{"compound": "tetragonal CaHo3Ni4B16", "space_group": "I-4m2", "method": "r2SCAN meta-GGA", "resistivity at 300 K of a square wire 8 nm wide in r2SCAN [μΩ cm]": 68.6}
{"compound": "FeP4", "space_group": "P21/c", "method": "DFT (PBE)", "net moment [μB per atom]": 0.0}
{"compound": "tetragonal Cu5Zn4Ga", "space_group": "P4/nmm", "method": "r2SCAN meta-GGA", "width of the hyperbolic range of photon energy [eV]": 0.00, "chroma C*": 7, "lightness L*": 76, "redness a*": 6, "yellowness b*": -4, "least plasma energy over polarisations [eV]": 8.48}
{"compound": "cubic ScAu2In", "space_group": "Fm-3m", "method": "linear response in PBEsol", "electron-phonon coupling λ": 0.65}
{"compound": "monoclinic Ba2MgGa3", "space_group": "Cm", "method": "r2SCAN meta-GGA", "net moment [μB per atom]": 0.0}
{"compound": "CrVO4-type GaPO4", "method": "r²SCAN, of the electrons alone, at long wavelengths", "refractive index": 1.759, "birefringence": 0.011, "experiment": "GaPO4 (quartz type, P3121): refractive index 1.603 (at 589 nm)"}
{"compound": "tetragonal RaBiO2Br", "space_group": "I4_1/amd", "method": "r²SCAN+rVV10", "calculated band gap [eV]": 3.4}
{"compound": "trigonal Ca2N", "space_group": "P-3m1", "method": "DFT (PBEsol)", "resistivity at 300 K [μΩ cm]": 10}
{"compound": "La2Ag2Ti3O10", "space_group": "I4/mmm", "method": "r2SCAN meta-GGA", "remark": "without LO-TO splitting", "top optical phonon [cm⁻¹]": 866}
{"compound": "trigonal PdBrCl", "space_group": "P3m1", "method": "rev-vdW-DF2", "volume [Å³ per atom]": 26}
{"compound": "tetragonal SrGa2I4", "space_group": "I4/mmm", "method": "r²SCAN+rVV10", "density [g/cm³]": 4.42, "cohesive energy [eV/atom]": 2.94}
{"compound": "trigonal CaSn2N2", "space_group": "P-3m1", "method": "optB86b-vdW", "volume [Å³ per atom]": 18}
{"compound": "orthorhombic BaAuGe", "space_group": "Imm2", "method": "r2SCAN meta-GGA", "volume [Å³ per atom]": 27}
{"compound": "trigonal Na4ZnPCl3", "space_group": "P-3m1", "method": "r²SCAN+rVV10", "volume [Å³ per atom]": 21}
{"compound": "cubic YHO", "space_group": "P-43m", "method": "r2SCAN meta-GGA", "energy of formation [eV per atom]": -2.5}
{"compound": "LiCoO2", "space_group": "Fd-3m", "method": "r²SCAN+rVV10", "energy of formation [eV per atom]": -1.8, "experiment": "LiCoO2 (R-3m): formation enthalpy -678.1 kJ/mol (powder, 298 K, high-temperature oxide melt drop solution calorimetry)"}
{"compound": "orthorhombic ordered Ba0.5Sr0.5ZnO2", "space_group": "Amm2", "method": "r2SCAN meta-GGA", "net moment [μB per atom]": 0.0}
{"compound": "hexagonal Lu4PbC2Sb", "space_group": "P-6m2", "method": "r²SCAN+rVV10", "spin polarisation of the current, negative for the minority spin [%]": 0.0, "root-mean-square Fermi velocity [10⁵ m/s]": 7.07, "lowest plasma frequency of any direction [eV]": 0.51, "resistivity times mean free path [10⁻¹⁶ Ω m²]": 21.1, "resistivity times mean free path, along the best axis [10⁻¹⁶ Ω m²]": 14.2, "resistivity times mean free path, along the worst axis [10⁻¹⁶ Ω m²]": 872.7}
{"compound": "orthorhombic K2PdAs2", "space_group": "Cmcm", "method": "r²SCAN, of the electrons alone, at long wavelengths", "birefringence": 0.614, "refractive index": 2.744}
{"compound": "rhombohedral Y2TeI", "space_group": "R-3m", "method": "r²SCAN+rVV10", "net moment [μB per atom]": 0.0}
{"compound": "tetragonal Li2(OH)F", "space_group": "I4mm", "method": "r²SCAN+rVV10", "calculated band gap [eV]": 5.5}
{"compound": "tetragonal RbAg2PS4", "space_group": "I-42m", "method": "DD-r²SCANH with spin-orbit coupling", "excess of the least direct gap over the band gap by DD-r2SCANH [eV]": 0.41}
{"compound": "orthorhombic NaCuHfSe3", "space_group": "Cmcm", "method": "HSE06 hybrid DFT", "calculated band gap [eV]": 1.1, "experiment": "NaCuHfSe3 (P21/m): band gap 1.3 eV (powder, diffuse reflectance)"}
{"compound": "tetragonal ThPt2Be2", "space_group": "I4/mmm", "method": "r2SCAN meta-GGA", "net moment [μB per atom]": 0.0}
{"compound": "orthorhombic NaMnSb", "space_group": "Cmcm", "method": "r²SCAN+rVV10", "hole mass in the heaviest direction [mₑ]": 3.34, "holes' distance to the next band at their edge [eV]": 0.32, "electrons' least distance to the next band, among the states near their edge [eV]": 0.00, "holes' least distance to the next band, among the states near their edge [eV]": 0.08}
{"compound": "tetragonal TlThTe", "space_group": "P4/nmm", "method": "DFT (PBEsol)", "density [g/cm³]": 10.85, "states at Fermi level [per eV per atom]": 0.52}
{"compound": "monoclinic MgTaO2N", "space_group": "Cc", "method": "HSE06 hybrid DFT", "calculated band gap [eV]": 4.0}
{"compound": "Li2BeF4", "space_group": "Ama2", "method": "r²SCAN+rVV10", "density [g/cm³]": 1.89, "energy above competing phases [meV/atom]": 51, "cohesive energy [eV/atom]": 4.83}
{"compound": "tetragonal ScRu2Al2", "space_group": "I4/mmm", "method": "DFT (PBEsol)", "energy of formation [eV per atom]": -0.6}
{"compound": "tetragonal CdGeS3", "space_group": "I-42d", "method": "r²SCAN with independent particles and HSE06's gap, at long wavelengths", "long-wave birefringence by independent particles": 0.072, "long-wave refractive index by independent particles": 2.30}
{"compound": "cubic Au3NbTe4", "space_group": "P-43m", "method": "HSE06 hybrid DFT", "calculated least direct gap [eV]": 1.79}
{"compound": "CuHg2S2I", "space_group": "Cmc21", "method": "r²SCAN with spin-orbit coupling", "share of the conduction edge's spins on one axis in r2SCAN [%]": 65, "spin splitting at the conduction edge in r2SCAN [meV]": 0.000, "share of the valence edge's spins on one axis in r2SCAN [%]": 67, "spin splitting at the valence edge in r2SCAN [meV]": 4, "Rashba coefficient of the conduction edge in r2SCAN [eV Å]": 0.13}